Computed values

When a nitrogen interstitial defect in rhombohedral ordered In0.5Al0.5O (R-3m, no. 166) is calculated with r2SCAN meta-GGA, the volume that one added N atom takes up is 12.5 Å³ and the change of the cell's net moment with one N atom added is 0.00 μB.
When tetragonal Ni-Pt-Sn compound NiPtSn4 (P4/mmm, no. 123) is calculated with r2SCAN meta-GGA, the shear modulus is 31 GPa and the Young's modulus is 85 GPa.
When triclinic AlSb2Se2Br4 (P-1, no. 2) is calculated with r2SCAN+rVV10, the volume is 31.3 Å³ per atom.
Experiment gives SrAl2O4 (P63) a volume of 13.96 Å³/atom (diffraction). We ran r2SCAN meta-GGA on hexagonal strontium monoaluminate (P63, no. 173) and found that its volume is 13.7 Å³ per atom.
When orthorhombic Sr(N3)2 (strontium diazide) (Fddd, no. 70) is calculated with HSE06 hybrid DFT, the calculated least direct gap is 5.05 eV and the calculated band gap with spin-orbit coupling is 4.97 eV.
We ran band alignment (HSE06, as a correction to r2SCAN) on the (10-10) surface of hexagonal Ba3ZnTiWO9 (P63mc, no. 186) (remark: about 1.4 eV less on a face of like energy) and found that its barrier for electrons from InP by HSE06 is 3.20 eV.
When RuC4O4 (Ibam) is calculated with a fit to the RPA's screening (on r2SCAN's bands), the inverse range of the screening is 1.25 Å⁻¹.
When the (102) surface of tetragonal La-Au-Al compound LaAu3Al4 (P4/mmm, no. 123) is calculated with BEEF-vdW, on RPBE's structures, the adsorption energy of H by BEEF-vdW is -0.33 eV, the adsorption energy of CO by BEEF-vdW is -0.63 eV and the adsorption energy of H less that of CO by BEEF-vdW is 0.29 eV.